1. H3Se2 (space group No. 1), at 2 GPa: r2SCAN+D3(BJ) volume 14.6 Å³ per atom
2. CuTa (space group No. 221): mBEEF volume 14.5 Å³ per atom
3. Cd2Pd5Mg (space group No. 139): MS1 volume 15.9 Å³ per atom
4. tin ditelluride (space group No. 186): r2SCAN+rVV10 volume 31.9 Å³ per atom
5. LuGaB2O6 (space group R-3): DFT (PBEsol) volume 9.9 Å³ per atom
6. Zn2MoTi2Zr (space group No. 65), +3% uniaxial strain along [001]: DFT (PBEsol) volume 16.2 Å³ per atom
7. AuCa2O2I (space group No. 166): MACE-MPA-0 (machine-learned potential) volume 22.1 Å³ per atom
8. K2SnSeTe (space group P21/m), +1.5% uniaxial strain along [010]: r2SCAN meta-GGA volume 39.8 Å³ per atom
9. Zn2V3MnO8 (space group R-3m), -1.5% biaxial strain in the (0001) plane: DFT (PBEsol) volume 10.2 Å³ per atom
10. Co5Pt4Ni (space group Pmmm): MACE-MPA-0 (machine-learned potential) volume 13.1 Å³ per atom
11. AlTaK2O6 (space group No. 225), -1.5% uniaxial strain along [001]: r2SCAN+SOC volume 11.8 Å³ per atom
12. CdLiLaAs2 (space group No. 156): r2SCAN meta-GGA volume 24.1 Å³ per atom
13. ordered Hg0.4Zn0.6S (space group No. 160), -2% uniaxial strain along [1-100]: PET-OMAD-S (machine-learned potential) volume 21.3 Å³ per atom
14. Li2Ga2Se3S (space group Fmm2): PET-MAD-S 1.6 (machine-learned potential) volume 20.8 Å³ per atom
15. W3V5 (space group No. 123): DFT (PBEsol) volume 13.9 Å³ per atom
16. diiron phosphide (space group No. 140): MACE-MPA-0 (machine-learned potential) volume 10.8 Å³ per atom [experimental value: Fe2P (P-62m): volume 11.46 Å³/atom (diffraction)]